Computed values

W2Co2NiLi2Na2O11 (C2, #5)
functional: r2SCAN+U
computed least direct gap: 2.29 eV

HfBa2OS3 (C2/m, #12)
functional: DFT-r2SCAN
computed least direct gap: 2.38 eV

CeVO4 (P21/m)
functional: DFT-HSE06
computed least direct gap: 1.48 eV
expt.: CeVO4 (I41/amd): band gap 1.8 eV (powder, diffuse reflectance)

Sn3InLiRb4 (Cc, #9)
functional: DFT-HSE06
computed least direct gap: 1.14 eV
computed band gap with spin-orbit coupling: 1.02 eV

BC6N (R3m)
functional: DFT-HSE06
computed least direct gap: 6.67 eV

MgCu3Si4O12 (P-1, #2)
functional: r2SCAN+U
computed least direct gap: 2.11 eV

AlGaZnAs2Se (Pmn21, #31)
functional: DFT-HSE06
computed least direct gap: 1.87 eV
density: 4.70 g/cm³
energy above competing phases: 6 meV/atom

VO(OH) (Pc)
functional: r2SCAN+U
computed least direct gap: 1.09 eV

CoS (Pa-3, #205)
functional: DFT-r2SCAN
computed least direct gap: 0.70 eV

SbI2F (P-1)
functional: DFT-HSE06
computed least direct gap: 2.93 eV

OsPb2O4 (P42/mbc, #135)
functional: DFT-HSE06
computed least direct gap: 1.80 eV

CoF3 (C2/c, #15)
functional: r2SCAN+U
computed least direct gap: 2.49 eV